| crystal | symmetry | case | method | remark | result | lab value |
|---|---|---|---|---|---|---|
| Mg2Hg3Zn2Te7 | P1 | Ga substituting for Zn (site 1 of 2), 1 in 4 | DFT-r2SCAN | - | length of lattice vector a 4.564 Å; b 10.15 Å; c-axis lattice parameter 11.13 Å; average of the 4 shortest interatomic distances from the doping site 2.752 Å; change in average atomic volume 1.335 % | - |
| tetragonal MgGa2 | I4/mmm | - | DFT-PBEsol | - | volume 18.4 Å³/atom | MgGa2 (P63/mmc): volume 19.01 Å³/atom (diffraction) |
| trigonal NaRhS2 | P-3m1 | (11-20) surface, 10.8 Å thick layer | HSE12s | doubtful: it includes the strain energy of another functional's geometry | γ_surf 1.12 J/m^2 | - |
| orthorhombic HfTi2C | Cmmm | (100) surface, 6.9 Å thick layer | DFT (LDA) | - | electron work function 4.28 eV | - |
| triclinic PbBiPO5 | P-1 | As substituting for P (As(P)), on 1 of 6 sublattice sites | r2SCAN+rVV10 | - | calculated largest gap near E_F 3.833 eV; calculated energy of the lowest unoccupied state relative to the highest occupied state 3.833 eV | - |
| monoclinic Ba2Ti6O13 | C2/m | La substituting for Ti (La(Ti)) (site 3 of 3), on 1 of 12 sublattice sites | DFT-r2SCAN | - | length of lattice vector a 15.63 Å; b 3.958 Å; c-axis lattice parameter 9.022 Å; average of the 6 shortest interatomic distances from the doping site 2.415 Å; change in average atomic volume 3.599 % | - |
| rhombohedral CuAlF6 | R-3 | (11-20) surface, 9.7 Å thick layer | DFT-PBEsol | - | E_vac − E_VBM 9.62 eV | - |
| corundum-type V2O3 | R-3c | (11-20) surface, 7.2 Å thick layer | HISS | doubtful: it includes the strain energy of another functional's geometry | γ_surf 1.77 J/m^2 | - |
| orthorhombic GaAl6N7 | Imm2 | C substituting for N (C(N)) (site 1 of 4), 14.3% C-doped | r2SCAN+SOC | doubtful | net spin magnetisation per cell 0.240 μB; highest spin magnetic moment among all atomic sites 0.080 μB; maximum absolute m_orb over all atomic sites 0.000 μB | - |
| cubic Cr4SnS8 | F-43m | (001) surface, 10.0 Å thick layer | DFT-r2SCAN | - | γ_surf 0.34 J/m^2 | - |
| cubic IrRhZnSi | F-43m | (110) surface, 6.3 Å thick layer | DFT-HSE06 | doubtful | D(E) averaged from about 0.2 eV below to about 0.2 eV above E_F 0.309 states/eV per atom | - |
| tetragonal Ba2AuIn4Ge3 | P-4m2 | - | DFT-r2SCAN | - | D(E) averaged from about 0.4 eV below to about 0.4 eV above E_F 0.356 states/eV per atom | - |
| monoclinic Zn4Sn2SiGeN8 | Pm | - | AM05 | doubtful: it includes the strain energy of another functional's geometry | ΔH_mix relative to Zn2SnGeN4 (Pmn21) and Zn2SnSiN4 (Pmn21) 2.575 meV atom⁻¹ | - |
| Y2Ni3 | Cmce | - | PET-OMat-S (machine-learned potential) | - | enthalpy of formation -0.42 eV per atom | - |
| tetragonal NbMoNi2Al4 | P-4m2 | neutral Mo vacancy (V(Mo)), vs. pure elements, 32 atoms/cell | vdW-DF2 | doubtful: it includes the strain energy of another functional's geometry | E_f -0.06 eV | - |
| tetragonal BaCa4Zn | P4/mmm | (110) surface, 5.4 Å thick layer | DFT-r2SCAN | doubtful | D(E) averaged from about 0.2 eV below to about 0.2 eV above E_F 1.189 states/eV per atom | - |
| Ba2IrO4 | I4/mmm | - | r2SCAN+SOC | - | D(E) averaged from about 0.4 eV below to about 0.4 eV above E_F 0.382 states/eV per atom | - |
| Ba8Pt3Pd2 | C2/m | - | DFT-PBEsol | - | compression modulus 25 GPa | - |
| orthorhombic Ta2MoN3 | Pmc21 | (110) surface, 8.2 Å thick layer | WC | - | electron work function 3.55 eV | - |
| orthorhombic BaZn2Al5 | Immm | (100) surface, 8.5 Å thick layer | DFT-PBEsol | - | electron work function 3.78 eV | - |
| HfNiGa | P-62m | (10-10) surface, 17.6 Å film | DFT-HSE06 | doubtful: it includes the strain energy of another functional's geometry | γ_surf 2.37 J/m^2 | - |
| CaSn2Te3 | - | slab cut parallel to the (001) plane, ~13 Å slab cut parallel to {110} of the cubic parent structure, with S occupying the outermost Te sites | DFT-PBEsol | - | ⟨d_NN⟩ 2.883 Å; thickness d from the bottommost to the topmost atom 10.58 Å; first-neighbor distance from a substitutional site to the film's host atoms 2.653 Å | - |
| TaW6Mo | P4/mmm | - | BEEF-vdW | - | D(E) averaged from about 0.4 eV below to about 0.4 eV above E_F 0.422 states/eV per atom | - |
| CdSn3O4 | P21/m | neutral Sn-on-Cd antisite, 32-atom cell | r2SCAN+rVV10 | - | calculated energy of the lowest unoccupied state relative to the highest occupied state 0.137 eV | - |
| orthorhombic Ti5Pt5Ge3Si2 | Imm2 | neutral antisite Pt on the Si sublattice (Pt(Si)), vs. pure elements, 30 atoms/cell | PET-OMat-S (machine-learned potential) | - | E_f 2.01 eV | - |
| tetragonal Pt2PdCu3 | P4/mmm | (110) surface, 7.7 Å thick layer | DFT-HSE06 | doubtful: it includes the strain energy of another functional's geometry | γ_surf 1.65 J/m^2 | - |
| Nb3Br8 | - | neutral Br vacancy (V(Br)) (site 3 of 4) in a sheet, 33-atom supercell | DFT-PBEsol | doubtful | electron work function 4.41 eV | - |
| trigonal HfTaN2 | P-3m1 | (10-10) surface, 5.2 Å thick layer | PET-MAD-S 1.6 (machine-learned potential) | - | γ_surf 1.80 J/m^2 | - |
| orthorhombic BaPtZn3 | Cmc21 | (010) surface, 6.0 Å thick layer | DFT-PBEsol | - | electron work function 2.86 eV | - |
| orthorhombic Ti5WRu6 | Immm | (001) surface, 12.9 Å thick layer | DFT-r2SCAN | - | ⟨d_NN⟩ 2.599 Å; film thickness measured between the outermost atomic centers 11.09 Å; shortest interatomic contact 2.485 Å | - |
| monoclinic Ge5Te6 | C2/m | Sb substituting for Ge (Sb(Ge)) (site 1 of 3), on 1 of 15 sublattice sites | HSE03 | - | D(E) averaged from about 0.4 eV below to about 0.4 eV above E_F 0.457 states/eV per atom | - |
| In3GaSe3S | Pmc21 | - | PET-OMat-S+D3(BJ) (machine-learned potential) | - | softest optical mode frequency at q = 0 (negative if unstable) 17.50 1/cm | - |